## Li₂NaSb in Fm-3m, no. 225
r²SCAN results
formation energy: -0.70 eV/atom

## Ti₃HfGe₂Si₆ in C2, no. 5
GGA-PBEsol results
density of states within about 0.4 eV of the Fermi level: 0.350 states/eV per atom

## AlCu₃Ca₂Ge₄ in P-4m2, no. 115, Ga atom occupying a Ge lattice site (Ga_Ge) (site 2 of 3), x_Ga = 25%
HLE17 results
density of states within about 0.4 eV of the Fermi level: 0.298 states/eV per atom

## In3AlGa3P2As5 in Cm
GGA-PBEsol results
bulk modulus: 66 GPa

## Zn₃Sr₄Ge in Pmm2, no. 25, neutral missing Ge atom (v_Ge), 32-atom supercell
GGA-PBEsol results
density of states within about 0.4 eV of the Fermi level: 0.799 states/eV per atom

## D011 Al₃Ni (001) surface, 4.8 Å thick
GGA-PBEsol results
remark: doubtful
work function: 4.38 eV

## Ga₃InZn₄La₂ in P-4m2, no. 115, neutral interstitial N atom (Nᵢ), 30-atom supercell
HSEsol results
density of states within about 0.4 eV of the Fermi level: 0.249 states/eV per atom

## ZrNCl, 2D sheet
HSEsol results
electron affinity: 4.36 eV

## CrBa₅N₅ in C2/m, no. 12, Na atom occupying a Ba lattice site (Na_Ba) (site 2 of 4), site fraction 1/20
GGA-PBEsol results
net spin moment of the cell: 1 μB
largest spin moment on one atom: 0.033 μB

## CaPb4TeSe4 in I4/m
SG4 results
electron effective mass: 0.19 m_e

## Ga₃Cu₃Pd (0001) surface in P6₃/m, no. 176, 8.3 Å thick
GGA-PBEsol results
theoretical band gap: 0.00 eV

## IrGe in P2₁3, no. 198
GGA-PBEsol results
volume: 14.4 Å³/atom
observed: IrGe (Pnma): volume 15.37 Å³/atom (diffraction)